DFT results

Compound; Space group; Case; expt.; Theory; Remark; Computed direct band gap [eV]
ordered Sn0.5Ge0.5O2; P-42_1m, No. 113; (100) surface plane, 4.6 Å film; -; r2SCAN; -; 3.206
CaCd2P2; P-3m1, No. 164; (11-20) surface plane, 4.3 Å film; bulk CaCd2P2 (P-3m1): band gap 1.58 eV (powder, photoluminescence); PBE0@PBE; -; 2.433
Mg2ZnO3; Immm; -; -; HSE06@PBE; -; 4.932
HgTe; P3221; (10-10) surface, 6.9 Å film; bulk HgTe (zincblende, F-43m): band gap 0.0 eV (298 K, zero-gap, direct); HSE06@PBE; -; 1.294
Si2N2O; Cmc2_1, No. 36; (010) surface plane, 11.1 Å film; -; PBEsol; -; 3.330
Ga2AlAs2Sb; I-4m2, No. 119; (100) surface plane, 6.3 Å film; -; PBE+D3(BJ); doubtful: the gap is so narrow that the bands may be crossed or inverted; 0.591
ordered WTe1.5S0.5; Cm, No. 8; 2D sheet, 1 layer; -; HSE06@PBE; -; 1.503
TeCrO6; Pm, No. 6; 2D sheet, 1 layer; -; HSE06; -; 2.767
MgSn3O4; I4mm, No. 107; 2D sheet, 2 layers; -; LDA; -; 1.992
β-cristobalite SiO2; I-42d, No. 122; -; SiO2 (P42/mnm): optical gap 8.75 eV (single crystal, 290 K, optical absorption threshold); HSEsol; -; 7.627
SnPtS2Se2; C2/m, No. 12; 2D sheet, 1 layer; -; HSE06@PBE; -; 1.776
α-Al2O3; R-3c; -; band gap 9.1 eV (corundum, 300 K, normal-incidence specular reflectance); HSE06@PBE; -; 7.932